| formula | space group | system | method | remark | result | expt. |
|---|---|---|---|---|---|---|
| 1T-MnSe<sub>2</sub> | - | - | optB86b-vdW | - | volume per atom 19.9 Å3/atom | MnSe2 (Pa-3): volume = 22.02 Å³/atom (diffraction) |
| ordered Sc<sub>0.75</sub>Ga<sub>0.25</sub>N | I4/mmm | at 7.5 GPa | r²SCAN | - | calculated energy gap 0.92 eV | - |
| Ge<sub>2</sub>P<sub>3</sub>SbZn<sub>2</sub> | C2 | - | PBEsol+D3 | - | calculated energy gap 0.70 eV | - |
| CuGaO<sub>2</sub> | I-42d | - | GGA-PBEsol | without LO-TO splitting | highest Γ-point phonon frequency 645 1/cm | CuGaO2 (rhombohedral delafossite, R-3m): highest zone-centre phonon = 729 cm⁻¹ (Raman spectroscopy) |
| IrNiPtV | Pmmm | - | HISS | - | electronic density of states near the Fermi level (within about 0.2 eV) 0.249 states/eV per atom; spin polarization near E<sub>F</sub> 5.19 %; maximum site-projected spin moment 1.381 μB | - |
| BaSrPdGa | R3m | at 4 GPa | r²SCAN | - | calculated energy gap 0.00 eV | - |
| CoIr3Ge4 | Pm | - | GGA-PBEsol | - | longitudinal sound velocity v<sub>l</sub> (polycrystalline) 4.492 km s⁻¹; polycrystalline transverse sound velocity 2.157 km s⁻¹; Θ<sub>D</sub> (elastic) 294.1 K | - |
| ordered Ga<sub>0.75</sub>Al<sub>0.25</sub>Sb | Amm2 | - | GGA-PBEsol | - | volume per atom 28.7 Å3/atom | - |
| Co<sub>3</sub>Mn | Pm-3m | - | HSE | - | electronic density of states near the Fermi level (within about 0.2 eV) 0.278 states/eV per atom; spin polarization near E<sub>F</sub> -26.00 %; maximum site-projected spin moment 3.954 μB | Co0.75Mn0.25 (alloy, Fm-3m): ordered moment = 0.6 μB (for Co, average moment) |
| N<sub>3</sub>TaW<sub>2</sub> | P6<sub>3</sub>mc | - | GGA-PBEsol | - | K<sub>0</sub> 292 GPa | - |
| Br<sub>2</sub>HgI<sub>2</sub>Pb | C2/m | - | r2SCAN+D3(BJ) | - | volumetric mass density 6.274 g/cm^3; average nearest-neighbor distance ⟨d<sub>NN</sub>⟩ 2.983 Å; cell length a 15.25 Å; lattice constant b 4.300 Å; lattice parameter c 7.604 Å; lattice angle β of the conventional cell 119.3 ° | - |
| AlGa<sub>2</sub>Ir<sub>3</sub>Rh<sub>3</sub>Sc<sub>3</sub> | Imm2 | - | GGA-PBEsol | - | electronic density of states near the Fermi level (within about 0.4 eV) 0.237 states/eV per atom; G<sub>VRH</sub> 96.19 GPa; modulus of elasticity (Hill average) 248.3 GPa; maximum zone-centre vibrational frequency of the computational cell 340.8 1/cm; excess enthalpy over a mechanical mixture of F-43m ScIrRhGa and F-43m ScIrRhAl -0.992 meV per atom; Voigt-Reuss-Hill Poisson ratio ν<sub>VRH</sub> 0.291 | - |
| cubic CaO<sub>3</sub>Si perovskite | - | +3% biaxial strain in the (110) plane | rigid-ion Morse (force field) | - | volume per atom 10.1 Å3/atom | unstrained CaO3Si (P-1): volume = 13.23 Å³/atom (diffraction) |
| CsInTe2 | C2 | - | GGA-PBEsol | - | volume per atom 49.3 Å3/atom | CsInTe2 (C2/c): volume = 42.56 Å³/atom (293 K, diffraction) |
| Al<sub>2</sub>Ga<sub>3</sub>InP<sub>6</sub> | P3m1 | - | r²SCAN | without LO-TO splitting | highest Γ-point phonon frequency 462 1/cm | - |
| SiTa<sub>2</sub> | I4/mcm | -3% biaxial strain in the (001) plane | r2SCAN+rVV10 | - | electronic density of states near the Fermi level (within about 0.2 eV) 0.439 states/eV per atom | - |
| CrCu<sub>2</sub>S<sub>4</sub> | I-42m | at 2 GPa | HSE | - | calculated energy gap 1.18 eV | - |
| B<sub>2</sub>PSb | R3m | +3% biaxial strain in the (11-20) plane | r²SCAN | - | volume per atom 15.6 Å3/atom | - |
| C<sub>6</sub>CdCs<sub>2</sub>FeN<sub>6</sub> | Fm-3m | at 8 GPa | GGA-PBEsol | without LO-TO splitting | highest Γ-point phonon frequency 2278 1/cm | - |
| CHf<sub>4</sub>N<sub>3</sub> | Amm2 | - | SevenNet-l3i5 (machine-learned potential) | - | volume per atom 12.5 Å3/atom | - |
| AlSb | P6<sub>3</sub>/mmc | +2% biaxial strain in the (0001) plane, other dimensions held | rMS-RPBEl | doubtful | strain energy E<sub>s</sub> 8.172 meV per atom | - |
| Be2Zn3SSe4 | R3m | - | GGA-PBEsol | - | K<sub>0</sub> 73 GPa | - |
| Al<sub>2</sub>B<sub>2</sub>Co<sub>3</sub> | Cmmm | - | LDA | - | electronic density of states near the Fermi level (within about 0.2 eV) 0.654 states/eV per atom | - |
| AsCl<sub>5</sub>Fr<sub>2</sub>O | I4mm | - | r2SCAN+D3(BJ) | - | mean electronic dielectric constant ε<sub>∞</sub> 2.883; polarization-averaged long-wavelength refractive index 1.698 | - |
| CdZn4Se4Te | Imm2 | at 1.5 GPa | r²SCAN | - | volume per atom 24.4 Å3/atom | - |
| Mg<sub>2</sub>Sn<sub>2</sub>Sr | I4/mmm | - | r²SCAN | - | heat of formation -0.30 eV atom⁻¹ | - |
| CSi<sub>6</sub>Sn | P-42m | - | r²SCAN | - | heat of formation 0.31 eV atom⁻¹ | - |
| CaOTeZn | P6<sub>3</sub>mc | - | LDA | doubtful: it includes the strain energy of another functional's geometry | heat of formation -1.72 eV atom⁻¹ | - |
| Sn2S3Se | P-1 | -0.8% biaxial strain in the (100) plane | PBEsol+D3 | - | calculated E<sub>g</sub> (direct) 0.913 eV | - |
| Ti2Pd | P4/nmm | - | r²SCAN | doubtful | Drude ħω_p (c-axis component) 2.173 eV | - |
| Ga<sub>3</sub>PSb<sub>2</sub> | I-4m2 | - | GGA-PBEsol | - | lowest zone-center optical phonon frequency (negative if imaginary) 48.48 1/cm; directionally averaged lattice thermal conductivity κ<sub>L</sub> at room temperature 16.37 W m-1 K-1; κ<sub>ph</sub>(300 K) perpendicular to the c axis 17.72 W m-1 K-1; directionally averaged lattice thermal conductivity at room temperature without isotope scattering 16.72 W m-1 K-1 | - |
| AuMnSb | P4/nmm | - | AM05 | not the ground state | magnetic moment per atom 1.06 μ_B/atom | - |